Task: estimate the GLLB-SC result for B3 aluminum arsenide (-0.5% [111] uniaxial strain).
Answer: theoretical smallest direct gap 3.288 eV
As measured, unstrained AlAs (F-43m) has a smallest direct gap of 3.13 eV.

Task: estimate the PBE0@PBE result for MgZnO2 (space group P-4m2) (-1% biaxial strain in the (100) plane).
Answer: theoretical smallest direct gap 4.492 eV
Experiment gives MgZnO2 (alloy, P63mc) a band gap of 4.5 eV (film).